HSE06 gives AlNi4Nb (F-43m, cubic) a polycrystalline Poisson's ratio ν (Hill average) of 0.365, a polycrystalline longitudinal sound velocity of 6.022 km s⁻¹, a polycrystalline transverse sound velocity of 2.777 km s⁻¹ and a Debye temperature Θ_D from the average sound velocity of 405.3 K.
rVV10 predicts that C18H19Br2FeN6O3S2 (Cc, monoclinic) has a polycrystalline Poisson's ratio ν (Hill average) of 0.377.
PBEsol gives rock-salt HfC (Fm-3m) a polycrystalline Poisson's ratio ν (Hill average) of 0.195, a polycrystalline longitudinal sound velocity of 6.306 km s⁻¹, a polycrystalline transverse sound velocity of 3.880 km s⁻¹ and a Debye temperature Θ_D from the average sound velocity of 553.0 K. Experimentally, it has a Poisson's ratio of 0.17 (298 K) and a Debye temperature of 553 K (from elastic constants, per gram-atom of alloy).
r²SCAN gives WCrPt2 (Cmmm) (remark: not the ground state) a polycrystalline Poisson's ratio ν (Hill average) of 0.275, a polycrystalline longitudinal sound velocity of 4.788 km s⁻¹, a polycrystalline transverse sound velocity of 2.667 km s⁻¹ and a Debye temperature Θ_D from the average sound velocity of 358.6 K.
r²SCAN gives FeRu2Nb (P4/mmm, tetragonal) a polycrystalline Poisson's ratio ν (Hill average) of 0.309, a polycrystalline longitudinal sound velocity of 6.075 km s⁻¹, a polycrystalline transverse sound velocity of 3.193 km s⁻¹ and a Debye temperature Θ_D from the average sound velocity of 435.0 K.
r²SCAN gives Zr3MgN (Pm-3m, cubic) a polycrystalline Poisson's ratio ν (Hill average) of 0.274, a polycrystalline longitudinal sound velocity of 6.371 km s⁻¹, a polycrystalline transverse sound velocity of 3.554 km s⁻¹ and a Debye temperature Θ_D from the average sound velocity of 445.8 K.
LDA gives CuMg3N (Pm-3m, cubic) a polycrystalline Poisson's ratio ν (Hill average) of 0.241, a polycrystalline longitudinal sound velocity of 6.780 km s⁻¹, a polycrystalline transverse sound velocity of 3.961 km s⁻¹ and a Debye temperature Θ_D from the average sound velocity of 539.7 K.
PBEsol predicts that Mn2CoGe (P4/mmm) has a polycrystalline Poisson's ratio ν (Hill average) of 0.289, a polycrystalline longitudinal sound velocity of 6.236 km s⁻¹, a polycrystalline transverse sound velocity of 3.394 km s⁻¹ and a Debye temperature Θ_D from the average sound velocity of 498.5 K.
PBEsol gives TaRh3B (Pm-3m) a polycrystalline Poisson's ratio ν (Hill average) of 0.416.
PBEsol gives BaSbO3 (Pm-3m, cubic) (external pressure of 2 GPa) a polycrystalline Poisson's ratio ν (Hill average) of 0.277, a polycrystalline longitudinal sound velocity of 6.029 km s⁻¹, a polycrystalline transverse sound velocity of 3.347 km s⁻¹ and a Debye temperature Θ_D from the average sound velocity of 450.9 K.
r2SCAN+rVV10 gives Ga2Se2S (R3m, rhombohedral) a polycrystalline Poisson's ratio ν (Hill average) of 0.275.
PBEsol gives PbZn2Se4 (I-42m, tetragonal) a polycrystalline Poisson's ratio ν (Hill average) of 0.264, a polycrystalline longitudinal sound velocity of 2.949 km s⁻¹, a polycrystalline transverse sound velocity of 1.670 km s⁻¹ and a Debye temperature Θ_D from the average sound velocity of 188.7 K.
HSE06 predicts that TiBa3O5 (P-43m, cubic) has a polycrystalline Poisson's ratio ν (Hill average) of 0.369, a polycrystalline longitudinal sound velocity of 4.486 km s⁻¹, a polycrystalline transverse sound velocity of 2.045 km s⁻¹ and a Debye temperature Θ_D from the average sound velocity of 254.9 K.
PBEsol gives VSi4 (Im-3m, cubic) a polycrystalline Poisson's ratio ν (Hill average) of 0.258, a polycrystalline longitudinal sound velocity of 7.988 km s⁻¹, a polycrystalline transverse sound velocity of 4.564 km s⁻¹ and a Debye temperature Θ_D from the average sound velocity of 600.1 K.
r²SCAN predicts that GaFeMnW (F-43m, cubic) has a polycrystalline Poisson's ratio ν (Hill average) of 0.269, a polycrystalline longitudinal sound velocity of 6.171 km s⁻¹, a polycrystalline transverse sound velocity of 3.468 km s⁻¹ and a Debye temperature Θ_D from the average sound velocity of 497.0 K.
PBEsol gives NbRh4Al (F-43m) a polycrystalline Poisson's ratio ν (Hill average) of 0.349, a polycrystalline longitudinal sound velocity of 5.898 km s⁻¹, a polycrystalline transverse sound velocity of 2.839 km s⁻¹ and a Debye temperature Θ_D from the average sound velocity of 385.2 K.
optB88-vdW gives Os3Nb (Pm-3m, cubic) a polycrystalline Poisson's ratio ν (Hill average) of 0.282, a polycrystalline longitudinal sound velocity of 5.515 km s⁻¹, a polycrystalline transverse sound velocity of 3.037 km s⁻¹ and a Debye temperature Θ_D from the average sound velocity of 407.6 K.
LDA gives Hf3GaC (Pm-3m) a polycrystalline Poisson's ratio ν (Hill average) of 0.289, a polycrystalline longitudinal sound velocity of 4.774 km s⁻¹, a polycrystalline transverse sound velocity of 2.601 km s⁻¹ and a Debye temperature Θ_D from the average sound velocity of 337.8 K.
r²SCAN gives BiCoRh2 (I4/mmm, tetragonal) a polycrystalline Poisson's ratio ν (Hill average) of 0.344, a polycrystalline longitudinal sound velocity of 4.400 km s⁻¹, a polycrystalline transverse sound velocity of 2.146 km s⁻¹ and a Debye temperature Θ_D from the average sound velocity of 287.7 K.
r²SCAN gives TaZr3C4 (Pm-3m, cubic) a polycrystalline Poisson's ratio ν (Hill average) of 0.200, a polycrystalline longitudinal sound velocity of 7.851 km s⁻¹, a polycrystalline transverse sound velocity of 4.809 km s⁻¹ and a Debye temperature Θ_D from the average sound velocity of 681.0 K.
PBEsol gives OsTiSr2O6 (Fm-3m, cubic) a polycrystalline Poisson's ratio ν (Hill average) of 0.291, a polycrystalline longitudinal sound velocity of 6.783 km s⁻¹, a polycrystalline transverse sound velocity of 3.684 km s⁻¹ and a Debye temperature Θ_D from the average sound velocity of 536.1 K.
rev-vdW-DF2 predicts that cubic germanium(II) telluride (external pressure of 2 GPa) has a polycrystalline Poisson's ratio ν (Hill average) of 0.191. Experiment gives GeTe (R3m) at ambient pressure a Poisson's ratio of 0.27 (resonant ultrasound spectroscopy at room temperature).
r²SCAN gives V2NiS4 (C2/m, monoclinic) a polycrystalline Poisson's ratio ν (Hill average) of 0.253, a polycrystalline longitudinal sound velocity of 6.381 km s⁻¹, a polycrystalline transverse sound velocity of 3.668 km s⁻¹ and a Debye temperature Θ_D from the average sound velocity of 494.8 K.
PBEsol predicts that Ti3Sn (Pm-3m) has a polycrystalline Poisson's ratio ν (Hill average) of 0.365.